Simulation summary

Formula & Symmetry & System & measured & Functional & Result \\
\hline
Ni$_9$In$_7$Ga$_2$ intermetallic & P6/mmm, no. 191 & - & - & DFT-PBEsol & electrical resistivity due to phonon scattering at 300 K along the least resistive direction 3.23 uOhm cm; ratio of the largest to the smallest principal resistivity 8.21; phonon-limited electrical resistivity at 77 K from the Ziman formula 1.20 uOhm cm; temperature coefficient of the phonon-limited resistivity at 300 K 0.363 % per K; τ$_{Drude}$(300 K) 25.3 fs; PBEsol plasma energy 4.98 eV \\
copper titanium oxide (Cu$_{12}$Ti$_5$O$_{16}$) & I23, no. 197 & - & - & r2SCAN with independent particles and HSE06's gap, at long wavelengths & static birefringence Δn (IPA) 0.000; static refractive index in the independent-particle approximation 1.87 \\
delafossite AgScO2 & R-3m & - & optical gap = 3.8 eV (powder, diffuse reflectance) & DFT-HSE06 & computed band-gap energy 3.54 eV \\
Ag$_2$InBSe$_4$ & I$\bar{4}$, no. 82 & - & - & DFT-r2SCAN & shear modulus G 14 GPa; Young's modulus E 40 GPa \\
Ca$_2$Rh$_3$In intermetallic & R$\bar{3}$m, no. 166 & (01$\bar{1}$2) surface plane & - & DFT-r2SCAN & surface energy σ 1.25 J m-2 \\
ScNi2B2C & P4/mmm & - & - & DFT-r2SCAN & B$_0$ 214 GPa \\
Hf$_2$TaPt$_6$ intermetallic & Cmcm, no. 63 & - & - & DFT-r2SCAN & cohesive energy E$_c$ 7.10 eV per atom; D(E$_F$) 0.36 per eV per atom \\
Ca2MgSiF2 & P63/mmc & (0001) surface & - & DFT-r2SCAN & surface energy σ 0.65 J m-2 \\
tungsten rhenium nitride (WRe$_2$N) & P3m1, no. 156 & - & - & DFT-r2SCAN & magnetic moment per atom 0.00 Bohr magnetons per atom \\
ScCu$_3$Al$_2$ intermetallic & P$\bar{3}$m1, no. 164 & - & - & DFT-r2SCAN & ω$_p$,mid/ω$_p$,max (principal values) 0.89; solar-weighted absorptance of a planar surface 35 %; visible light transmittance of a film 10 nm thick 29 %; localised surface plasmon Q factor (−ε$_1$/ε$_2$) for 633 nm light 0.40; 633 nm reflectivity 56 %; polarization-dependent reflectance difference (633 nm) 12 points \\
tantalum indium antimonide (Ta$_6$InSb) & Pm$\bar{3}$, no. 200 & (110) surface plane & - & DFT-PBEsol & surface energy σ 2.25 J m-2 \\
Zn$_2$Ga$_{10}$SiAs$_2$Te$_{13}$ & P1, no. 1 & - & - & DFT-r2SCAN & electronic dielectric permittivity ε$_{el}$ (r2SCAN meta-GGA) 8.86 \\
LaCo$_{13}$ intermetallic & Fm$\bar{3}$c, no. 226 & - & - & a learned potential, quasi-harmonic to first order, on a structure that the potential relaxed and DFT didn't & linear thermal expansion coefficient α$_c$ at 300 K calculated with a machine learning interatomic potential 11.0 ppm/K \\
lithium boride (LiB$_{12}$) & I$\bar{4}$2m, no. 121 & spin-orbit: if heavy & - & linear response in r2SCAN & electron-phonon coupling constant λ 2.62 \\
radium nickel oxide (RaNiO$_3$) & P6$_3$/mmc, no. 194 & temperature: 300 & - & DFT-HSE06 & 4ph share of the total scattering rate of heat-carrying phonons at 300 K (HSE06 phonon BTE) 16.4 %; thermal-conductivity-weighted median phonon mean free path at 300 K from HSE06 BTE calculations 30.7 nm \\
half-Heusler ZrPtPb & - & temperature: 900, bands: hse06, carriers: holes, doping: 19 & - & phonons at Γ and the response to a field (r2SCAN) & static dielectric constant ε$_s$ (AMSET input) 22.3; effective polar phonon frequency in energy units 22 meV \\
ordered Mg$_{0.75}$Cd$_{0.25}$Te & P$\bar{4}$3m, no. 215 & - & - & DD-r2SCANH with spin-orbit coupling & offset of the lowest direct gap above the band gap computed with DD-r²SCANH 0.00 eV \\
yttrium bismuth telluride (Y$_2$BiTe) & P6$_3$/mmc, no. 194 & - & - & r2SCAN+rVV10 & density 7.02 g/cm3; energy relative to the most stable decomposition products 10 meV/atom; cohesive energy E$_c$ 4.79 eV per atom; D(E$_F$) 0.52 per eV per atom \\
tungsten nickel boride (WNiB) & P$\bar{6}$2m, no. 189 & - & - & DFT-r2SCAN & magnetic moment per atom 0.00 Bohr magnetons per atom \\
platinum aluminum germanide (Pt$_3$Al$_5$Ge) & P3m1, no. 156 & (10$\bar{1}$1) surface plane & - & DFT-r2SCAN & surface energy σ 1.23 J m-2 \\
yttrium cadmium zinc phosphide (YCd$_2$ZnP$_3$) & P6$_3$/mmc, no. 194 & - & - & DFT-PBEsol & average volume per atom 21.3 Å³/atom \\
LaAl3SiC4 & Cm & - & - & HSEsol & computed E$_g$ (direct) 1.26 eV; density 4.50 g/cm3; energy relative to the most stable decomposition products 50 meV/atom \\
Ca3Ag4I10 & P-1 & - & - & DFT-r2SCAN & ΔE$_f$ -1.11 eV per atom \\
sodium nickel vanadium oxide (NaNiVO$_4$) & R$\bar{3}$, no. 148 & - & - & DFT-r2SCAN & shear modulus G 34 GPa; Young's modulus E 89 GPa \\
SrMgO2 & Pnma & - & - & DFT-r2SCAN & B$_0$ 66 GPa \\
scandium beryllium silicide (ScBeSi) & P6$_3$/mmc, no. 194 & spin-orbit: if heavy & - & r2SCAN with the coupling to phonons & electronic heat capacity coefficient calculated with r2SCAN, after any correction for spin-orbit interaction 3.81 mJ/(mol K²) \\
TiW$_6$Re$_3$ intermetallic & P4/mmm, no. 123 & - & - & r2SCAN, from the optical spectrum & Drude plasma frequency 4.15 eV \\
titanium carbide (Ti$_4$C$_3$) & Cmmm, no. 65 & - & - & DFT-r2SCAN & ΔE$_f$ -0.89 eV per atom \\
cesium bismuth iron oxide (Cs$_4$BiFeO$_6$) & Amm2, no. 38 & - & - & r2SCAN+U & magnetic moment per atom 0.00 Bohr magnetons per atom \\
Ga2TeSe2 & Imm2 & (130) surface & - & r2SCAN+rVV10 & surface energy σ 0.35 J m-2 \\
CdSrO₂ & R-3m & - & - & DFT-r2SCAN & computed band-gap energy 2.28 eV \\
TiSeS & P3m1 & (0001) surface & - & r2SCAN+rVV10 & surface energy σ 0.18 J m-2 \\